According to TASK, triclinic Cu2InAlS2Se2 (space group P1) has a calculated band gap of 1.49 eV.
According to GGA-PBEsol, tetragonal Ba4Hf3Te10 (space group I4/mmm) has a formation energy of -1.15 eV per atom.
According to rVV10, rhombohedral COSe (space group R3m) (remark: without LO-TO splitting) has a highest zone-center phonon of 1916 cm⁻¹.
According to r²SCAN, LuCuO3 (space group Pbcm) (+0.75% shear strain between [010] and [001]) has an onset of strong absorption (10 per μm) of 1.545 eV, a reflectance at 589 nm of 36.65 %, a refractive index at 589 nm of 2.712, an extinction coefficient at 589 nm of 1.829, a refractive index at 193 nm of 1.949 and an extinction coefficient at 193 nm of 0.454.
According to GGA-PBEsol, LiTiIrSn (space group F-43m) has a hole mass (harmonic mean over directions) of 0.801 m_e, a shear modulus (Hill average) of 73.83 GPa, a Young's modulus (Hill average) of 191.6 GPa, an elastic constant C11 of 218.9 GPa and an elastic constant C12 of 127.1 GPa.
According to AM05, tetragonal AgCuAl2Te4 (space group I-4) has a formation energy of -0.23 eV per atom.
Measurements on NiWO4 (wolframite, P2/c) find a band gap of 2.97 eV. At the HSEsol level, wolframite-type nickel tungsten oxide (↑↓↑↓ spin order) shows a calculated band gap of 3.73 eV.
At the r2SCAN+D3(BJ) level, rhombohedral KHCl2 (space group R-3m) (with the lattice vectors of KHBr2) shows a calculated smallest direct gap of 5.965 eV.
At the r²SCAN level, tetragonal indium monobismuthide (space group P4/nmm) shows a calculated band gap of 0.00 eV.
As measured, unstrained TeO2 (P41212) has a volume of 14.70 Å³/atom (diffraction). At the SCAN+rVV10 level, alpha-TeO2 (space group P41212) (+3% biaxial strain in the (001) plane) shows a volume of 15.2 Å³ per atom.
According to PBEsol+DMFT, rhombohedral YZr2Rh4Zn (space group R-3m) has a largest lasting moment of a d shell in the paramagnet of 0.078 μB, a largest instantaneous moment of a d shell of 1.197 μB and a mass enhancement of the quasiparticles of 1.074.
According to DFT-LDA, cubic Ta3Ni (space group Pm-3n) has a density of states within about 0.2 eV of the Fermi level of 0.979 states/eV per atom.